## orthorhombic Ca1 P2 Pd4 [Cmmm]
DFT-r2SCAN results
resistivity times mean free path along worst axis: 23.6 ×10⁻¹⁶ Ω m²

## tetragonal Eu1 Mg1 Pb2 [P4/mmm]
DFT-r2SCAN results
electrons per atom (filled shells, Pb 6p): 2.8
band centre from the Fermi level (filled shells, Pb 6p): -2.12 eV

## cubic Cl8 K6 Sr1 [Fm-3m]
r2SCAN+rVV10 results
electron density of states mass: 0.46 m_e
effective density of conduction states at 300 K: 7.9e+18 per cm³
distance to the next conduction band: 0.89 eV
hole mass: 6.8 m_e
hole density of states mass: 10 m_e
effective density of valence states at 300 K: 8.4e+20 per cm³

## CsK2TiF6 [P21/c]
DFT-HSE06 results
theoretical band gap: 3.27 eV

## monoclinic Ac1 K2 Se4 Y1 [P2/m]
r2SCAN with spin–orbit coupling results
valence split off energy: 0.36 eV
valence spin splitting: 0.00 meV
valence spin splitting coefficient α: 0.00 eV Å
conduction spin splitting: 0.00 meV
conduction spin splitting coefficient α: 0.00 eV Å

## cubic F6 H3 O1 Sb1 [I213]
r2SCAN+rVV10 results
volume: 11.2 Å³/atom
measured: volume 11.78 Å³/atom (diffraction)

## Cs2CdBrCl3 [Immm]
r2SCAN with spin–orbit coupling results
valence spin splitting: 0.00 meV
valence spin splitting coefficient α: 0.00 eV Å
conduction spin splitting: 0.00 meV
conduction spin splitting coefficient α: 0.00 eV Å

## orthorhombic Ag1 Na2 Sb1 [Cmcm]
DFT-HSE06 results
theoretical least direct gap: 1.15 eV
theoretical band gap with spin-orbit coupling: 1.01 eV
theoretical least direct gap with spin-orbit coupling: 1.11 eV